Ga₄CdSe₇ in C2/c by DFT-r2SCAN → mean electron effective mass 0.11 m_e
Lu₄CSe₃ in Cmmm, at the lattice parameters of Lu₄CS₃ by DFT-r2SCAN → density of states within about 0.2 eV of the Fermi level 0.239 states/eV per atom
MnPdGa2 in P4/mmm by DFT (LDA) (remark: not the ground state) → density of states within about 0.2 eV of the Fermi level 0.461 states/eV per atom, mean Fermi velocity 4.163 10⁵ m/s, spin polarisation near the Fermi level -35.93 %, largest spin moment on one atom 2.192 μB
AsSeCl in P2₁/m by r2SCAN+D3(BJ) → theoretical band gap 1.1 eV
LaPbNaBr₆ in P3 by evGW0@r2SCAN → theoretical band gap 5.7 eV
moganite (silicon dioxide), -0.8% equibiaxial strain in (010) by BKS (force field) (remark: doubtful) → energy relative to the unstrained cell 0.954 meV/atom, mean in-plane stress, positive in tension -1.582 GPa
TaTi₅SiC₃ in P3m1 by DFT-PBEsol → density of states within about 0.2 eV of the Fermi level 0.665 states/eV per atom
Ti₅C₄ in I4/m by MACE-MPA-0 (machine-learned potential) → lowest optical phonon at the zone centre (negative if imaginary) 208.3 cm⁻¹
NiZn₇Pt in Fmm2 by MACE-MPA-0 (machine-learned potential) → shear modulus (Hill average) 31.18 GPa, Young's modulus (Hill average) 84.45 GPa, Poisson's ratio (Hill average) 0.354, longitudinal speed of sound in a polycrystal 3.841 km/s, transverse speed of sound in a polycrystal 1.825 km/s, elastic Debye temperature 253.5 K
CuCo₆Ti₅ in Immm by MACE-MPA-0 (machine-learned potential) → bulk modulus 176 GPa
Al₆CuAgPt₂ in P3m1 by MACE-MPA-0 (machine-learned potential) → lowest optical phonon at the zone centre (negative if imaginary) 58.34 cm⁻¹
Ni₂CuTi₅ in I4/mmm by DFT-PBEsol → density of states within about 0.4 eV of the Fermi level 1.491 states/eV per atom
ZnSnS2 in Pmmm by DFT-PBEsol → formation energy -0.4 eV/atom
CuCo₂Ti₃ in P4/mmm by EAM (force field) → elastic constant C44 87.84 GPa, Poisson's ratio (Hill average) 0.383
Ta2O5 in C2/m by LAK → mean electron effective mass 0.77 m_e
Ni₅Ru in Cmmm by DFT-PBEsol → density of states within about 0.2 eV of the Fermi level 1.782 states/eV per atom
Mo₅Ta₃ in Imm2 by optB88-vdW → theoretical band gap 0.0 eV
Cs2U2O7 in C2/m, +0.75% biaxial strain in the (001) plane by DFT-r2SCAN (remark: without LO-TO splitting) → highest zone-center phonon frequency 778 cm-1
Cs3H2F in Immm by DFT-PBEsol → volume 29 Å³/atom
VBaO₂H in P4/mmm by MACE-MPA-0 (machine-learned potential) → elastic constant C44 53.94 GPa, Poisson's ratio (Hill average) 0.275, longitudinal speed of sound in a polycrystal 5.456 km/s, transverse speed of sound in a polycrystal 3.039 km/s, elastic Debye temperature 426.0 K
CuCaO₂ in Cmmm by DFT-r2SCAN → bulk modulus 129 GPa; vs experiment: CuCaO2 (P4/mmm): bulk modulus = 96 GPa
Hg₂Mg₃Se₅ in I4̄m2 by r2SCAN+SOC → theoretical smallest direct gap 0.893 eV
VOBr3 in Aem2 by r2SCAN+D3(BJ) → theoretical smallest direct gap 2.331 eV
La2GeBr2 in P-3m1 by MACE-MPA-0+D3(BJ) (machine-learned potential) → volume 32 Å³/atom